* Rb2KAt3 (P-3m1), (11-20) surface, 7.8 Å film: HSE06 theoretical Eg (direct) 3.482 eV
* BiAs3Se6 (P21/m): HSE06 theoretical Eg (direct) 1.239 eV, harmonic mean of the directional hole effective masses 0.518 m₀
* MgZn2O3 (C222_1): HSE06 theoretical Eg (direct) 3.245 eV; vs experimental value: MgZn2O3 (alloy, P63mc): band gap = 3.99 eV (film, optical transmission)
* SrHfP2 (R3m), (11-20) surface, 11.5 Å film: HISS theoretical Eg (direct) 0.827 eV
* Sn5SSe4 (I4/mmm), (110) surface, 11.8 Å film: HSE06 theoretical Eg (direct) 1.062 eV
* ordered InSe0.75S0.25 (Pm), 2D sheet, 1-layer-thick film: r2SCAN+rVV10 theoretical Eg (direct) 2.086 eV
* KNaPH (11-20) (P3m1), slab thickness = 12.4 Å: r2SCAN+D3(BJ)-ATM theoretical Eg (direct) 1.427 eV
* barium oxide (10-10) (P6_3/mmc), slab thickness = 15.6 Å: HSE06 theoretical Eg (direct) 2.779 eV; vs experimental value: bulk BaO (NaCl type, Fm-3m): smallest direct gap = 3.98 eV (single crystal, 2 K, direct gap at X point)
* Al2Si2O7 (C2/m), (010) surface, 8.1 Å film: PBEsol theoretical Eg (direct) 4.700 eV
* Cd2SeTe (I-42d), (110) surface, 6.7 Å film: r2SCAN theoretical Eg (direct) 1.833 eV
* Cs2CuAuI6 (I4/mmm), (100) surface, 16.1 Å film: HSE06 theoretical Eg (direct) 1.615 eV
* cesium magnesium bromide (P6_3/mmc): r2SCAN theoretical Eg (direct) 4.940 eV
* CsKCd2P2 (11-20) (P-3m1), slab thickness = 6.6 Å: LDA theoretical Eg (direct) 0.473 eV
* KNa2P (100) (Pmmn), slab thickness = 9.8 Å: HSE06 theoretical Eg (direct) 0.888 eV
* KRhSe2 (10-10) (P-3m1), slab thickness = 9.9 Å: HSE06 theoretical Eg (direct) 1.225 eV
* ordered Ge0.25Si0.75 (100) (Pmmn), H-capped slab of thickness 11.7 Å: LDA theoretical Eg (direct) 0.887 eV